First-principles data

- PbZrSe2Te, sheet: DFT-LDA (remark: doubtful) ionization energy 6.09 eV
- orthorhombic ZrTaNbN3 (Imm2): GGA-PBE lattice constant a 3.143 Å, lattice constant b 4.472 Å, lattice constant c 9.584 Å, density 10.04 g/cm³, mean distance to the nearest neighbour 2.211 Å, shortest distance from Nb to its first shell of neighbours 2.234 Å
- rhombohedral Li4Fe3CoS8 (R-3m): vdW-DF-C09 magnetic moment 0.19 μB per atom
- cubic lanthanum aluminate (Pm-3m), +1.5% biaxial strain in the (111) plane: GGA-PBE hole mass (harmonic mean over directions) 0.933 m_e, energy relative to the unstrained cell 6.449 meV/atom, mean in-plane stress, positive in tension 6.209 GPa
- pyrochlore indium germanate, +1.2% biaxial strain in the (001) plane: CHGNet 0.3.0 (machine-learned potential) energy relative to the unstrained cell 2.831 meV/atom, mean in-plane stress, positive in tension 3.593 GPa
- rhombohedral In2Ga2PAs3 (R3m): r2SCAN meta-GGA volume 24.9 Å³ per atom
- cubic strontium zirconate (Pm-3m), at 20 GPa: GGA-PBEsol volume 12.8 Å³ per atom; vs lab value: SrZrO3 (Pnma) at ambient pressure: volume 13.79 Å³/atom (diffraction)
- cinnabar mercury telluride, +2.25% biaxial strain in the (0001) plane: PBE+D3 volume 31.1 Å³ per atom; vs lab value: unstrained HgTe (F-43m): volume 33.70 Å³/atom (diffraction)
- orthorhombic WMo (Cmme), at 3 GPa: PET-OMat-S (machine-learned potential) volume 15.8 Å³ per atom
- triclinic Ga3Al3AsP5 (P1): SCAN (remark: doubtful: it includes the strain energy of another functional's geometry) formation energy -0.58 eV per atom
- monoclinic RbGeBrI2 (Cm): GGA-PBEsol volume 38.8 Å³ per atom
- monoclinic Ga2PAs (Pm), +2.4% biaxial strain in the (010) plane: GLLB-SC (remark: doubtful) electron effective mass 0.18 electron masses
- tetragonal MnNi2Cu2 (I4/mmm): GGA-PBE magnetic moment 0.78 μB per atom
- cubic cadmium oxide (Fm-3m), at 16 GPa: PBE+SOC density of states within about 0.2 eV of the Fermi level 0.029 states/eV per atom
- orthorhombic Sn2HfTiO6 (Pmm2): MACE-MPA-0 (machine-learned potential) volume 14.2 Å³ per atom
- orthorhombic Zn2SeTe (Pmmm): PET-OMat-S (machine-learned potential) formation energy -0.25 eV per atom
- tetragonal TaWRu6 (P4/mmm): r2SCAN meta-GGA volume 14.4 Å³ per atom
- monoclinic SiGe5N8 (Pm), -3% biaxial strain in the (001) plane: r2SCAN meta-GGA energy relative to the unstrained cell 27.93 meV/atom, mean in-plane stress, positive in tension -12.50 GPa
- tetragonal GaAl2 (I4/mmm), +0.8% uniaxial strain along [100]: SCAN (remark: doubtful: the k-mesh, or the interpolation on it, may be too coarse) density of states within about 0.2 eV of the Fermi level 0.335 states/eV per atom, mean Fermi velocity 13.74 10⁵ m/s
- trigonal TiV2MoN4 (P3m1), P3m1 order with 4% unlike pairs: SevenNet-l3i5 (machine-learned potential) volume 9.5 Å³ per atom
- AlFeP2S6, 2D sheet: GGA-PBE electron affinity 4.17 eV
- B1-MoN (Fm-3m): GGA-PBE formation energy -0.07 eV per atom; vs lab value: MoN (phase not stated): formation enthalpy -17 kcal/mol
- B1 silver bromide, -0.5% biaxial strain in the (111) plane: HSE06 hybrid DFT calculated band gap 2.01 eV; vs lab value: unstrained AgBr (rock-salt, Fm-3m): band gap 2.7 eV
- monoclinic PtSTe (Cm), +1.5% uniaxial strain along [010]: GGA-PBEsol volume 21.6 Å³ per atom
- rhombohedral LaScB2O6 (R-3), -1.5% uniaxial strain along [11-20]: SCAN energy relative to the unstrained cell 1.342 meV/atom, uniaxial stress, positive in tension -2.288 GPa
- SnGe2Te3 (P3m1): HSE06 hybrid DFT calculated smallest direct gap 0.608 eV
- Mg (Im-3m): GGA-PBEsol volume 22.4 Å³ per atom; vs lab value: Mg (P63/mmc): volume 23.24 Å³/atom (diffraction)
- tetragonal Ba2PbSnO6 (P4/mmm), -1% biaxial strain in the (001) plane: SevenNet-l3i5 (machine-learned potential) energy relative to the unstrained cell 2.486 meV/atom, mean in-plane stress, positive in tension -2.590 GPa
- hexagonal barium disilicide (P6/mmm), at 0.5 GPa: RPBE calculated band gap 0.00 eV; vs lab value: BaSi2 (phase not stated) at ambient pressure: band gap 1.3 eV (approximate value)
- tetragonal LiMg6MnO8 (P4/mmm): GGA-PBE density of states within about 0.4 eV of the Fermi level 0.044 states/eV per atom, spin polarisation near the Fermi level 52.34 %, largest spin moment on one atom 3.634 μB
- tetragonal MgZn5Sb4 (P-42m), at 4.5 GPa: GGA-PBE change in volume -8.269 %
- tetragonal nickel selenide (P42/mmc): r2SCAN+rVV10 density of states within about 0.2 eV of the Fermi level 0.541 states/eV per atom, mean Fermi velocity 1.630 10⁵ m/s